ZrTa2CrC4 (space group R3m) by MACE-MPA-0 (machine-learned potential) → cell volume per atom 10.9 Å3/atom
Ca1 H1 Mn1 P1 (space group No. 186) by DFT (LDA) (remark: not the ground state; doubtful) → cell volume per atom 14.0 Å3/atom
TiGeSeTe3 (space group Cmc21) by r2SCAN+D3(BJ) → cell volume per atom 27.3 Å3/atom
Ca1 Co1 In1 (space group No. 62) by DFT-r2SCAN → cell volume per atom 20.7 Å3/atom
C16H4Cl4N4 (space group P-1), +0.5% biaxial strain in the (001) plane by r2SCAN+rVV10 → cell volume per atom 12.3 Å3/atom; vs expt.: unstrained C16H4Cl4N4 (P-1): volume 12.89 Å³/atom (296 K, diffraction)
Al4 Cu5 Pt1 (space group No. 156), -2.4% isotropic strain within the (0001) plane by DFT-HSE06 → cell volume per atom 13.5 Å3/atom
Ag1 Be1 Na1 Se4 Si1 (space group No. 82), I$\bar{4}$ ordering, 33% unlike pairs by DFT-HSE06 → cell volume per atom 23.3 Å3/atom
Ni1 Ta3 (space group No. 223) by MS-B86bl → cell volume per atom 16.1 Å3/atom
Cu5 Ni1 Ru2 (space group No. 12), pressurized to 10 GPa by DFT-r2SCAN → cell volume per atom 11.6 Å3/atom
NbTa5Mo6 (space group Immm) by SevenNet-0 (machine-learned potential) → cell volume per atom 16.9 Å3/atom
Cu2 Ni3 Zn3 (space group No. 71), +1.5% isotropic strain within the (001) plane by PET-OMat-S (machine-learned potential) → cell volume per atom 12.2 Å3/atom
La1 Pd1 Zn1 (space group No. 62), -2% uniaxial strain parallel to [001] by DFT-HSE06 → cell volume per atom 21.8 Å3/atom
C3 Nb1 Ta1 W2 (space group No. 160) by PET-OMat-S (machine-learned potential) → cell volume per atom 12.0 Å3/atom
rhombohedral KNbO3 (space group R3m) by DFT-PBEsol → cell volume per atom 12.8 Å3/atom; vs expt.: KNbO3 (P4mm): volume 12.98 Å³/atom (diffraction)
Mn2 Ni3 Zn1 (space group No. 164) by DFT-PBEsol → cell volume per atom 11.6 Å3/atom
Tl6 Zr1 (space group No. 225) by DFT-r2SCAN → cell volume per atom 28.2 Å3/atom
Ca2NiN2 (space group C2/m), +1% uniaxial strain along [010] by DFT-PBEsol → cell volume per atom 14.7 Å3/atom; vs expt.: unstrained Ca2NiN2 (I4/mmm): volume 15.56 Å³/atom (297 K, diffraction)
Fe1 In1 Ir2 (space group No. 225) by DFT-PBEsol → cell volume per atom 14.9 Å3/atom
Sc9Al3N2 (space group P-3m1) by MACE-MPA-0 (machine-learned potential) → cell volume per atom 18.8 Å3/atom
La1 S1 Sb1 Zn1 (space group No. 166) by DFT-r2SCAN → cell volume per atom 27.0 Å3/atom
Au2 Sb1 Sn1 (space group No. 26) by DFT-PBEsol → cell volume per atom 21.8 Å3/atom
Al4 Pt1 Rh3 (space group No. 229) by DFT-r2SCAN → cell volume per atom 13.5 Å3/atom
Cr2 Hf1 S8 Zr2 (space group No. 12) by PET-OMat-S (machine-learned potential) → cell volume per atom 20.4 Å3/atom
ordered PbCdS$_{1.5}$Te$_{0.5}$ (space group No. 99) by DFT-r2SCAN → cell volume per atom 26.6 Å3/atom